DFT results

[PBEsol] rhombohedral In4Ga3PAs6 (R3m, No. 160), -1.5% strain along [0001], no Poisson relaxation (remark: doubtful: so small a gap may close between the k-points): theoretical VBM–CBM gap = 0.02 eV
[HSE06@PBE] InAlPAs (Pmm2), -4.5% biaxial strain in the (001) plane, other dimensions held: theoretical VBM–CBM gap = 1.44 eV
[PBE] trigonal Al6NP3Sb2 (P3m1, No. 156), pressure: 6 GPa: theoretical VBM–CBM gap = 0.00 eV
[vdW-DF2] monoclinic CrMo3O12 (Pm, No. 6), uniaxial strain ε = +1% along [010]: theoretical VBM–CBM gap = 1.00 eV
[HSE06] rhombohedral ScInGa2O6 (R3, No. 146), +0.8% (0001) biaxial strain: theoretical VBM–CBM gap = 4.06 eV
[HSE06] trigonal Cd3S2Te (P3m1, No. 156), -3% (0001) biaxial strain: theoretical VBM–CBM gap = 0.35 eV
[LDA] rhombohedral LaBiFe2O6 (R3, No. 146), +1.6% (0001) biaxial strain: theoretical VBM–CBM gap = 0.00 eV; vs measured: unstrained LaBiFe2O6 (orthorhombic perovskite, Pnma): band gap = 2.17 eV (ceramic, UV-Vis-NIR diffuse reflectance)
[SCAN] La3Ti2AlO9 (P-3m1): theoretical VBM–CBM gap = 0.00 eV
[HSE06] tetragonal HfZr2TiO8 (P-42m, No. 111): theoretical VBM–CBM gap = 5.07 eV
[rSCAN] luzonite-type Ga0.75Al0.25As, pressure: 4 GPa: theoretical VBM–CBM gap = 1.55 eV; vs measured: Ga0.75Al0.25As (alloy, F-43m): band gap = 1.81 eV (film, 300 K, direct, reflectivity)
[GFN1-xTB (tight binding)] rhombohedral Ge2C3 (R3m, No. 160), (0001) plane strained biaxially by -2.25%, remaining dimensions unchanged: theoretical VBM–CBM gap = 0.00 eV
[PBEsol] orthorhombic InGaAlP3 (Imm2, No. 44), (001) plane strained biaxially by +3%, remaining dimensions unchanged: theoretical VBM–CBM gap = 1.15 eV
[PBEsol] monoclinic CaCoSi2O6 (C2/c, No. 15), non-spin-polarized (remark: doubtful): theoretical VBM–CBM gap = 0.00 eV
[HSE06@PBE] Zn2SnSiO6 (R3), +3% biaxial strain in the (11-20) plane: theoretical VBM–CBM gap = 3.53 eV
[HSEsol] anatase-type SnO2: theoretical VBM–CBM gap = 3.18 eV; vs measured: SnO2 (P42/mnm): band gap = 3.6 eV (bulk)
[GLLB-SC] Hf3S4Se2 (P3m1): theoretical VBM–CBM gap = 1.25 eV
[PBEsol] hexagonal YCrGe3 (P63/mmc, No. 194): theoretical VBM–CBM gap = 0.00 eV
[LDA] orthorhombic ordered SnS0.8Se0.2 (Immm, No. 71), (001) plane strained biaxially by +2%, remaining dimensions unchanged: theoretical VBM–CBM gap = 0.00 eV; vs measured: SnS0.8Se0.2 (alloy, orthorhombic, Pnma): smallest direct gap = 1.2 eV (film, UV-Vis transmission)
[PBE] orthorhombic Co2CuAl (Pmmm, No. 47), in the Ta2CuAl lattice: theoretical VBM–CBM gap = 0.00 eV
[HSE06@PBE] monoclinic Ge2SiN4 (Cc, No. 9): theoretical VBM–CBM gap = 4.12 eV
[LDA] CrVO4-type FePO4, non-spin-polarized: theoretical VBM–CBM gap = 0.00 eV
[HSE06@PBE] B1 LiH, -1% (001) biaxial strain: theoretical VBM–CBM gap = 3.81 eV
[LAK] NiAs-type MoN (P63/mmc, No. 194), -4.5% strain along [0001], no Poisson relaxation: theoretical VBM–CBM gap = 0.00 eV; vs measured: unstrained MoN (phase not stated): band gap = 0 eV (a metal, no gap)
[LDA] Li2HfVO4 (P4/mmm): theoretical VBM–CBM gap = 0.00 eV